{"compound": "cubic InMgCl3", "space_group": "Pm-3m, no. 221", "method": "GAM", "mean atomic volume [Å³/atom]": 26}
{"compound": "ZrGe", "space_group": "Cmcm", "system": "+1.5% biaxial strain in the (001) plane", "method": "DFT (PBEsol)", "mean atomic volume [Å³/atom]": 19}
{"compound": "beta-tin", "method": "DFT (PBEsol)", "mean atomic volume [Å³/atom]": 27, "lab value": "volume 27.06 Å³/atom (298 K, diffraction)"}
{"compound": "orthorhombic Al3NPAs", "space_group": "Imm2, no. 44", "system": "at 10 GPa", "method": "DFT-LDA", "mean atomic volume [Å³/atom]": 15}
{"compound": "hexagonal Ga2Ni4TiY", "space_group": "P-6m2, no. 187", "method": "SevenNet-l3i5 (machine-learned potential)", "mean atomic volume [Å³/atom]": 15}
{"compound": "cubic Ca4Na4AsP3", "space_group": "P-43m, no. 215", "method": "DFT (PBEsol)", "mean atomic volume [Å³/atom]": 26}
{"compound": "tetragonal BeCd3N2O", "space_group": "P4/mmm, no. 123", "method": "MS1", "mean atomic volume [Å³/atom]": 13}
{"compound": "trigonal AlB2P3", "space_group": "P3m1, no. 156", "system": "at 4 GPa", "method": "r²SCAN+D3(BJ)-ATM", "mean atomic volume [Å³/atom]": 14}
{"compound": "monoclinic gallium oxide", "system": "+1.5% biaxial strain in the (010) plane", "method": "DFT (PBEsol)", "mean atomic volume [Å³/atom]": 11, "lab value": "unstrained Ga2O3 (C2/m): volume 10.44 Å³/atom (273 K, diffraction)"}
{"compound": "Cs2MoBr6", "space_group": "Fm-3m", "method": "PET-OMat-S (machine-learned potential)", "mean atomic volume [Å³/atom]": 38}
{"compound": "CsCl-type cobalt aluminide", "method": "DFT (PBEsol)", "mean atomic volume [Å³/atom]": 11}
{"compound": "rhombohedral AlInSb2", "space_group": "R3m, no. 160", "method": "DFT (PBEsol)", "mean atomic volume [Å³/atom]": 32}
{"compound": "orthorhombic Nb8AsP7", "space_group": "Cmm2, no. 35", "system": "at 12 GPa", "method": "DFT (PBEsol)", "mean atomic volume [Å³/atom]": 15}
{"compound": "rhombohedral PtPdH6", "space_group": "R-3, no. 148", "system": "-0.8% biaxial strain in the (10-10) plane", "method": "DFT-LDA", "mean atomic volume [Å³/atom]": 8}
{"compound": "monoclinic In2Tl2Rb3CsTe4", "space_group": "Pm, no. 6", "method": "PBE0-1/3", "mean atomic volume [Å³/atom]": 43}
{"compound": "orthorhombic Nb2ZrC", "space_group": "Cmmm, no. 65", "method": "SG4", "mean atomic volume [Å³/atom]": 16}